Computed values

## L1₁-ordered PtCu
a Pourbaix diagram (r2SCAN, with tabulated energies of ions and oxides) results
dissolved plus gaseous atom fraction on an O- and H-free basis (pH = 1, E = 0.8 V): 50 %
Pilling–Bedworth ratio for the O-containing solids formed at pH 1 and 0.8 V: 0.0
energy above the Pourbaix hull at pH = 1 and E = 0.8 V: 0.39 eV atom⁻¹

## Al2O3 in Pbcn
derived from r2SCAN and from AFQMC on cohesion (with the RPA's size correction) results
cohesive energy density from auxiliary-field quantum Monte Carlo: 0.764 eV/Å³

## potassium titanium fluoride (KTi2F7) in I4/mmm, No. 139
r2SCAN meta-GGA results
E$_{form}$: -3.52 eV atom⁻¹

## Na$_{11}$LiCd$_{6}$Ge$_{6}$S$_{24}$ in P1
HSE06 hybrid DFT results
theoretical band-gap energy: 3.48 eV